Simulation summary

Ag<sub>8</sub>Hg<sub>3</sub>MnGe<sub>4</sub>O<sub>16</sub> (Imm2) | r2SCAN | formation energy: -0.90 eV per atom
Sc<sub>15</sub>MgC<sub>8</sub> (P3m1) | r2SCAN | shear modulus: 34 GPa | Young's modulus: 89 GPa
Sc<sub>2</sub>Zr<sub>2</sub>N<sub>3</sub> (C2/m), compare: mixture | BEEF-vdW against the same mixture relaxed again | energy in BEEF-vdW above the mixture of its competing phases: 62 meV per atom
Au<sub>3</sub>InBi<sub>2</sub> (R-3m) | HSE06 with spin-orbit coupling | narrowing of HSE06's band gap by spin-orbit coupling: 0.00 eV
CsC<sub>2</sub>N<sub>5</sub> (C2/c), iron in an interstitial position (Fe<sub>i</sub>) | r2SCAN | binding energy of one added Fe atom: -1.69 eV | volume that one added Fe atom takes up: 28.5 Å³ | change of the cell's net moment with one Fe atom added: 2 μB
alpha-Si3N4 (P31c) | r2SCAN | density: 3.19 g/cm³ | energy above competing phases: -497 meV/atom | cohesive energy: 6.02 eV/atom; vs measured: density = 3.2 g/cm³ (α, ceramic, hot pressed), cohesive energy = 3993.2 kJ/mol (α)
Hf<sub>12</sub>TiN<sub>7</sub>F (P1), ISPIN = 1 | r2SCAN | volume: 14.2 Å³ per atom
Cu<sub>18</sub>Sc<sub>17</sub>TiO<sub>36</sub> (P-3m1) | r2SCANh | formation energy: -2.62 eV per atom
V<sub>6</sub>CoSi (Pm-3), (2 0 1) face, ISPIN = 1 | r2SCAN | work function: 4.39 eV
Al<sub>2</sub>Te<sub>3</sub> (R-3c) | r2SCAN+rVV10 | magnetic moment: 0.00 μB per atom
MgSeO<sub>4</sub> (Cmcm), (0 1 1) face | r2SCAN+rVV10 | surface energy: 0.74 J/m²
La<sub>2</sub>ReO<sub>5</sub> (I4/m) | r2SCAN | volume: 15.1 Å³ per atom
As<sub>3</sub>O<sub>2</sub>S<sub>3</sub> (I4/mmm) | r2SCAN+rVV10 | density: 4.58 g/cm³ | energy above competing phases: 304 meV/atom | cohesive energy: 3.34 eV/atom
TlSbTe2 (R-3m) | r2SCAN | volume: 34.2 Å³ per atom; vs measured: volume = 32.93 Å³/atom (diffraction)
BaSiO<sub>3</sub> (P2<sub>1</sub>/c) | G₀W₀@r2SCAN | calculated band gap by G0W0: 7.65 eV
Sr<sub>15</sub>Cu<sub>8</sub>ZnIr<sub>8</sub>O<sub>48</sub> (P1) | r2SCAN+U | formation energy: -1.83 eV per atom